DFT results

Calculations on 27R-CSi (biaxially strained by +0.5% in the (0001) plane) with Vashishta (force field) yield an average volume per atom of 10.4 Å^3/atom. In experiments on unstrained CSi (27-layer polytype, R3m), the volume is 10.34 Å³/atom (diffraction).
Calculations on a sheet of MgBr2 with PW91 yield an E_vac − E_VBM of 7.47 eV.
With hybrid DFT (HSE06), we obtain for beta-quartz GeO2 (space group P6222) a theoretical electronic band gap of 4.68 eV. Experimentally, GeO2 (amorphous) has an optical gap of 5.6 eV (absorption edge, fused glass).
Calculations on Ba2HfO6Zr (space group Fm-3m, cubic) (biaxially strained by -1% in the (001) plane) with DFT (PBEsol) yield an elastic strain energy of 3.759 meV per atom and a mean biaxial stress (tension positive) of -3.983 GPa.
Calculations on Al7InN8 (space group Pm, monoclinic) (fixed GaAl7N8 cell) with PBEsol0 yield a theoretical electronic band gap of 4.72 eV.
With DFT (PBEsol), we obtain for AlInN2 (space group Cm, monoclinic) (-2.25% strain along [010], no Poisson relaxation) an avg. NN distance rNN of 1.944 Å, a shortest Al nearest-neighbour distance of 1.859 Å and a d_max from Al to its first coordination shell of 1.950 Å.
Calculations on Chevrel-phase BaMo6S8 with DFT (r2SCAN) yield an average DOS within approximately ±0.4 eV of the Fermi level of 0.460 states/eV per atom.
With DFT-LDA, we obtain for CaF2 (space group Pnma) a directionally averaged hole effective mass (harmonic mean) of 2.216 mₑ.
With MACE-MPA-0 (machine-learned potential), we obtain for Co3NiRu4 (space group P4/mmm, tetragonal) an average volume per atom of 12.5 Å^3/atom.
With DFT (PBEsol), we obtain for Al5As2P2Sb (space group I-4m2, tetragonal) a formation energy of -0.40 eV atom⁻¹.
With DFT (PBEsol), we obtain for Mn2AgAl (space group P4/mmm) (spins ferromagnetic) an average volume per atom of 14.0 Å^3/atom.
Calculations on O4TaTi (space group P-4m2, tetragonal) with DFT (PBEsol) yield an average volume per atom of 10.0 Å^3/atom.
With mBJ, we obtain for O9Pb3Sn2Zr (space group Pmm2, orthorhombic) (biaxially strained by +1% in the (001) plane) a theoretical lowest direct band-gap energy E_dir of 2.996 eV.
With hybrid DFT (HSE06), we obtain for coesite (SiO2) (space group C2/c) a theoretical electronic band gap of 7.63 eV. In the lab, SiO2 (amorphous, fused silica) shows a band gap of 9.0 eV (298 K).
With optB88-vdW, we obtain for a 2D slab of MoTe4Ti an average DOS within approximately ±0.2 eV of the Fermi level of 0.709 states/eV per atom.
Calculations on Ge2O6SiZr (space group P4/mmm, tetragonal) with DFT (PBEsol) yield a theoretical lowest direct band-gap energy E_dir of 1.194 eV.
With EAM (force field), we obtain for Co10Fe3Pd (space group P3m1, trigonal) a second-order elastic constant C44 of 52.98 GPa.
Calculations on OsS2 (space group Pnnm) with DFT (PBEsol) yield an average volume per atom of 15.3 Å^3/atom. Experimentally, OsS2 (Pa-3) has a volume of 14.79 Å³/atom (diffraction).
With DFT (PBEsol), we obtain for Sr2RuSnO6 (space group C2/m) (+0.5% uniaxial strain along [100]) an average volume per atom of 12.7 Å^3/atom.
With DFT-LDA, we obtain for GaTe (space group F-43m) an average volume per atom of 32.9 Å^3/atom. As measured, GaTe (C2/m) has a volume of 29.94 Å³/atom (diffraction).
With DFT-LDA, we obtain for Si5Sn (space group I-4m2, tetragonal) an average volume per atom of 21.5 Å^3/atom.
With DFT (PBE), we obtain for AlBrCuN (space group I212121, orthorhombic) (biaxially strained by +0.8% in the (001) plane) a theoretical lowest direct band-gap energy E_dir of 1.000 eV.
With vdW-DF-cx, we obtain for Cu2Ir (space group P-3m1, trigonal) an average DOS within approximately ±0.2 eV of the Fermi level of 0.693 states/eV per atom.
With DFT (PBEsol), we obtain for tetragonal BaNi2As2 (space group I4/mmm) an average volume per atom of 19.4 Å^3/atom.